First-principles data

At the r2SCAN+D3(BJ)-ATM level, a (100) slab of Hf2PdCu2 [P4/mbm, no. 127] (13.6 Å thick film) shows a computed VBM–CBM gap of 0.00 eV. At the BEEF-vdW level, the (110) surface of Mg4La5Al [P4/mmm] (5.5 Å film) shows a computed VBM–CBM gap of 0.00 eV. At the HSE06 hybrid DFT level, a (10-10)-oriented film of Sr6Pt2Pd (around 13 Å in thickness, indices relative to the ordered structure's axes, outermost Pt exchanged for Au) shows a computed VBM–CBM gap of 0.00 eV. According to DFT (PBEsol), a (100) slab of Hf2Ni2Au [P4/mbm, no. 127] (3.5 Å thick film) has a computed VBM–CBM gap of 0.00 eV. At the DFT-LDA level, CaCdV2O7 [C2] shows a computed VBM–CBM gap of 2.81 eV. At the HSE06 hybrid DFT level, CdHg4S2Se3 [Imm2, no. 44] shows a computed VBM–CBM gap of 0.31 eV. At the DFT-LDA level, a (11-20) slab of ScZn2 [P6/mmm, no. 191] (6.4 Å thick film) shows a computed VBM–CBM gap of 0.00 eV. At the HSE06@PBE level, BiSbSTeSe [Cm, no. 8] shows a computed VBM–CBM gap of 0.60 eV. At the HSEsol level, a (101) slab of Ba2Sr4Bi3O2 [I4/mmm, no. 139] (9.9 Å thick film) shows a computed VBM–CBM gap of 0.00 eV. According to HSE06 hybrid DFT, the (100) surface of Y4CS3 [I4/mmm] (10.8 Å film) has a computed VBM–CBM gap of 0.00 eV. At the rev-vdW-DF2 level, a two-dimensional (2D) nanosheet of 1T-HfSe2 (thickness of 4 layers) shows a computed VBM–CBM gap of 0.40 eV. In experiments on bulk HfSe2 (CdI2 type, P-3m1), the band gap is 1.13 eV (indirect, optical absorption). At the HSE06 hybrid DFT level, the (001) surface of YCo4Sn6 [I-42m] (13.9 Å film) shows a computed VBM–CBM gap of 0.00 eV. At the HSE06 hybrid DFT level, a (010) slab of Ba2Au6AgZn [C2/m, no. 12] (10.3 Å thick film) shows a computed VBM–CBM gap of 0.00 eV. According to HSE06 hybrid DFT, a (001) slab of LaZrCu [Cmcm, no. 63] (7.4 Å thick film) has a computed VBM–CBM gap of 0.00 eV. According to DFT (PBEsol), TaPt2Ni [Pmmn, no. 59] has a computed VBM–CBM gap of 0.00 eV. At the HSE06 hybrid DFT level, Mg2CdHg5Se2Te6 [P1, no. 1] shows a computed VBM–CBM gap of 0.61 eV. According to HSE06 hybrid DFT, a (10-11) slab of Ba2N [R-3m, no. 166] (16.8 Å thick film) has a computed VBM–CBM gap of 0.00 eV. Experiment gives bulk Ba2N (R-3m) a band gap of 0 eV (metallic, no gap). According to HISS, HfZrAs2S2 [Imm2] has a computed VBM–CBM gap of 0.00 eV. At the HISS level, a (001) slab of CuCo2As2O8 [P-1, no. 2] (18.7 Å thick film) shows a computed VBM–CBM gap of 4.01 eV. At the MS-B86bl level, Sc3P2 [Pnma, no. 62] shows a computed VBM–CBM gap of 0.00 eV. At the HSE06 hybrid DFT level, Ni6Zn2N [Fm-3m, no. 225] shows a computed VBM–CBM gap of 0.00 eV. According to HSE06 hybrid DFT, a (010) slab of ordered Mg0.5Cd0.5Te [Cm, no. 8] (4.6 Å thick film) has a computed VBM–CBM gap of 3.19 eV. At the HSE06 hybrid DFT level, the (110) surface of V2Pt [I4/mmm] (9.3 Å film) shows a computed VBM–CBM gap of 0.00 eV. At the HSE06 hybrid DFT level, a (110) slab of cubic InP [F-43m, no. 216] (10.4 Å thick film) shows a computed VBM–CBM gap of 1.73 eV. In the lab, bulk InP (F-43m) shows a band gap of 1.35 eV (300 K). According to vdW-DF-C09, a (010) slab of Ba2CaAg2S4 [C2/m, no. 12] (4.0 Å thick film) has a computed VBM–CBM gap of 2.10 eV. At the HISS level, K2SbBr5 [C2] shows a computed VBM–CBM gap of 2.41 eV. At the DFT (PBEsol) level, a (010) slab of ScZr4In [Cmmm, no. 65] (7.1 Å thick film) shows a computed VBM–CBM gap of 0.00 eV. According to rMS-RPBEl, Sb2SSe2 [C2/m, no. 12] (remark: doubtful: the gap is so narrow that the bands may be crossed or inverted) has a computed VBM–CBM gap of 0.04 eV. As measured, Sb2SSe2 (alloy, Pnma) has a band gap of 1.25 eV (nanostructure, optical absorption). According to HSE12s+SOC, La2Sc [R32] has a computed VBM–CBM gap of 0.00 eV. According to HSE06 hybrid DFT, a (110) slab of YLuS3 [Cmcm, no. 63] (14.3 Å thick film) has a computed VBM–CBM gap of 1.66 eV. According to N12-SX, CuIrS2 [P21/m] has a computed VBM–CBM gap of 2.05 eV. According to r2SCAN meta-GGA, SrRhAuGa2 [P4/nmm, no. 129] has a computed VBM–CBM gap of 0.00 eV.